Computed values

LiCa<sub>3</sub>OsO<sub>6</sub> in R-3c | RPBE | lattice constant a: 9.462 Å | lattice constant c: 10.959 Å; vs experiment: a = 9.274, c = 10.78 Å (290 K, diffraction)
cubic strontium chloride | r2SCAN-L | lattice constant a: 6.962 Å; vs experiment: a = 6.98 Å (C1 (fluorite or antifluorite type))